DFT results

Task: estimate the HSE06@PBE result for AgInSTe in I212121.
Answer: calculated band gap 0.99 eV

Task: estimate the r2SCAN result for ScCu2InO4 in P-3m1 (+3% biaxial strain in the (0001) plane).
Answer: a 3.364 Å, unit cell dimension c 11.31 Å, ρ 5.258 g/cc, average nearest-neighbour interatomic distance 1.914 Å, smallest first-neighbour distance of copper 1.817 Å and d_max from Cu to its first coordination shell 1.837 Å

Task: estimate the GW (G₀W₀@PBE) result for HfSnO4 in Cmmm.
Answer: calculated band gap 4.04 eV

Q: What does PBEsol give for Ag2GaAlO4 in P-3m1 (remark: without LO-TO splitting)?
A: The highest phonon wavenumber at q = 0 (without LO–TO splitting) is 723 cm-1.

Q: What does PBEsol give for zinc-blende GaAs in F-43m (-3% biaxial strain in the (001) plane)?
A: The lowest q = 0 optical phonon frequency ν_opt (minus sign if imaginary) is 271.9 cm-1.

Task: estimate the PBEsol result for B2 CoAl in Pm-3m (on the lattice of CoFe) (remark: doubtful).
Answer: density of electronic states g(E) within roughly 0.2 eV on either side of the Fermi level 0.382 states/eV per atom, arithmetic mean of the Voigt and Reuss shear moduli 136.0 GPa, isotropic Young's modulus in the Voigt–Reuss–Hill (VRH) scheme 337.6 GPa and elastic modulus C11 353.2 GPa
When unstrained CoAl (B2, Pm-3m) is measured, the Young's modulus is 294 GPa.

Task: estimate the MACE-MPA-0 (machine-learned potential) result for Ba3TaTi2O9 in P4/mmm.
Answer: lowest q = 0 optical phonon frequency ν_opt (minus sign if imaginary) -70.33 cm-1

Q: What does PET-MAD-S 1.6 (machine-learned potential) give for CaB6 in Pm-3m?
A: The E_f is -0.49 eV per atom.
As measured, it has a formation enthalpy of -28.6 kcal/mol (298 K).

Task: estimate the WC result for Ta2O5 in Pmmn (+2.4% biaxial strain in the (001) plane).
Answer: calculated direct band gap 2.680 eV
Experimentally, unstrained Ta2O5 (Amm2) has a band gap of 4.0 eV (powder, diffuse reflectance).

Q: What does r2SCAN give for Ni3TeO6 in R3?
A: The electron effective mass is 0.39 m₀.

Task: estimate the LDA result for ZrTiSi4 in C2/m.
Answer: density of electronic states g(E) within roughly 0.4 eV on either side of the Fermi level 0.266 states/eV per atom

Q: What does SevenNet-0 (machine-learned potential) give for Hf2Ti2TaN5 in R3m?
A: The bulk modulus is 283 GPa.